Computed values

Crystal; Symmetry; Case; Theory; Remark; Result; observed
C5GeSn6; P31m; -; MACE-MPA-0 (machine-learned potential); -; mean atomic volume 18.1 Å³ per atom; -
Ba2SrO3; P-3m1; at 2 GPa; GW (G0W0 from PBE); -; calculated smallest valence-to-conduction band gap at the same k-point 3.725 eV; -
Co6NiPt; P-6m2; -; PET-OMat-S (machine-learned potential); -; "second-order elastic constant C44 79.91 GPa; VRH Poisson's ratio 0.249; longitudinal wave velocity of the polycrystalline aggregate 5.040 km s⁻¹; transverse acoustic velocity v_T in polycrystalline form 2.914 km s⁻¹; Debye characteristic temperature from elastic data 426.5 K"; -
NaNiFeAs2; I-4m2; -; DFT-PBEsol; -; density of states N(E) averaged over approximately E_F ± 0.2 eV 0.497 states/eV per atom; -
Co3NiSi4; P2_1; +4.5% biaxial strain in the (100) plane, other dimensions held; DFT-PBE; -; "strain energy E_s 57.13 meV atom⁻¹; ⟨σ_∥⟩ (tension positive) 16.26 GPa"; -
ReS3SeTi; P3m1; -; DFT (LDA); -; density of states N(E) averaged over approximately E_F ± 0.2 eV 0.643 states/eV per atom; -
BBiSc3; Pm-3m; -; DFT-PBEsol; -; density of states N(E) averaged over approximately E_F ± 0.2 eV 0.530 states/eV per atom; -
willemite-II N4Si3; -; -4.5% biaxial strain in the (110) plane; PET-OMAD-S+D3(BJ) (machine-learned potential); -; mean atomic volume 8.9 Å³ per atom; unstrained N4Si3 (P63/m): volume = 10.39 Å³/atom (150 K, diffraction)
FeNiP; Pm; +2% biaxial strain in the (010) plane; DFT-PBE; doubtful; strain energy E_s 7.846 meV atom⁻¹; -
AsCaO6V; Cm; +0.5% biaxial strain in the (001) plane; hybrid DFT (HSE06); -; calculated band gap 3.87 eV; -
NiSb2; Pnnm; -; MACE-MPA-0 (machine-learned potential); -; mean atomic volume 21.6 Å³ per atom; volume = 20.95 Å³/atom (diffraction)
IrTaV; Pnma; -; DFT-PBEsol; -; mean atomic volume 15.4 Å³ per atom; -